Simulation summary

Task: estimate the PBEsol result for the (001) surface of Nb [Im-3m] (9.8 Å film).
Answer: surface energy γ 2.60 J m-2
Experiment gives Nb (Im-3m) a mean surface energy of 2.1 J/m² (high temperature, printed temperature unit doubtful).

Q: What does LDA give for Ge₂SeTe [P2₁/m, No. 11] (remark: without LO-TO splitting)?
A: The highest-frequency Γ mode without LO–TO splitting is 181 1/cm.

Q: What does PBEsol give for a Cd_Cu center (next to 8 Al and 3 Co) in Al₆Cu₂NiCo [P3m1, No. 156] (1 in 6)?
A: The energy of substitution is 1.34 eV.

Task: estimate the revPBE result for the (100) surface plane of TiWO₄ [Imm2, No. 44] (6.0 Å film) (remark: doubtful: it includes the strain energy of another functional's geometry).
Answer: surface energy γ 0.43 J m-2

Q: What does TPSS give for Sb substituting for Sn (4-fold site) in SnCSi [P3m1] (1 in 8) (remark: doubtful: it includes the strain energy of another functional's geometry)?
A: The energy of substitution is 1.33 eV.

Q: What does PBEsol give for the (101̄0) surface plane of Al₂ScGa₃N₆ [P31m, No. 157] (14.6 Å film) (remark: doubtful: it includes the strain energy of another functional's geometry)?
A: The surface energy γ is 2.09 J m-2.

Q: What does PET-OMAD-S (machine-learned potential) give for a Cu_Ru (q = 0) center in Al₄CuRu [R3̄m, No. 166] (24-atom cell, from the pure elements)?
A: The E_f is 0.20 eV.

Q: What does PBE give for MoO₃ [P4/nmm, No. 129]?
A: The E_form is -1.96 eV/atom.
Experimentally, MoO3 (Pnma) has a formation enthalpy of -745.3 kJ/mol (298 K, Kubaschewski thermochemical tables).

Q: What does PBE give for a V_N (q = 0) center (next to 6 Sc) in InScN₂ [R3̄m, No. 166] (32-atom cell)?
A: The avg. 1NN radial relaxation around the defect (+ outward, − inward) is 0.073 Å and the largest displacement of a host atom is 0.073 Å.

Task: estimate the PBE result for the (100) surface of gamma-TiCu [P4/nmm] (9.4 Å film).
Answer: WF 3.61 eV

Task: estimate the PBEsol result for a free-standing 2D crystal of Cr₂IBr₅ (remark: doubtful: the cell and its end members may not have kept one structure).
Answer: enthalpy of mixing from the two-dimensional end members CrI₃ and CrBr₃ of the same structure type 4.133 meV per atom

Q: What does PBEsol give for Al₃NiCoIr [P4mm, No. 99]?
A: The cell length a is 2.914 Å and the c is 8.592 Å.

Task: estimate the r²SCAN0 result for the (11-20) surface of YAlInN3 [P3m1] (9.7 Å film).
Answer: calculated smallest valence-to-conduction band gap at the same k-point 2.295 eV

Task: estimate the PBE result for the (100) surface of Ga2AlAs3 [Imm2] (10.2 Å film).
Answer: surface energy γ 0.62 J m-2

Q: What does HSE06@PBE give for Si substituting for Ge (site 1 of 2) in HfZrGe2O8 [I-4] (1 in 4)?
A: The calculated largest gap near E_F is 5.941 eV and the calculated energy gap between occupied and unoccupied states is 5.941 eV.

Task: estimate the r2SCAN result for the (001) surface plane of TiMgO₃ [C2/m, No. 12] (19.1 Å film).
Answer: ionisation energy 6.76 eV

Task: estimate the SevenNet-0 (machine-learned potential) result for Ni₉PtFe₂ [P3̄m1, No. 164].
Answer: frequency of the lowest Γ-point optical mode (negative values denote imaginary frequencies) 82.90 1/cm

Q: What does PBE give for Zn₄SiGe₃N₈ [P1, No. 1]?
A: The mass per unit volume is 5.340 g/cm^3, the mean NN distance is 1.873 Å, the cell length a is 5.469 Å, the b is 5.504 Å, the c is 6.402 Å and the average distance from Ge to its 4 nearest neighbors is 1.890 Å.

Task: estimate the PBE+D3(BJ) result for a V_Se (q = 0) center in Hf₂SSeTe₂ [Cm, No. 8] (36-atom cell, from the pure elements).
Answer: E_f 3.19 eV

Task: estimate the r2SCAN result for PtBiSb [R3].
Answer: near-Fermi-level density of states (DOS, window half-width ≈ 0.4 eV) 0.239 states/eV per atom

Task: estimate the PET-MAD-S 1.6 (machine-learned potential) result for PtCs₂Cl₃F₃ [Fmm2, No. 42].
Answer: E_form -1.95 eV/atom

Task: estimate the PBE+rVV10L result for a (10-11) film of In (about 12 Å thick, with Sb for the outermost In).
Answer: near-Fermi-level density of states (DOS, window half-width ≈ 0.2 eV) 0.480 states/eV per atom

Q: What does MACE-MPA-0 (machine-learned potential) give for GaInP₂ [Pmn2₁, No. 31]?
A: The mean atomic volume is 23.7 Å^3/atom.

Task: estimate the LDA result for the (010) surface plane of GeSiN₂O [Cc, No. 9] (8.5 Å film).
Answer: calculated band gap E_g 2.34 eV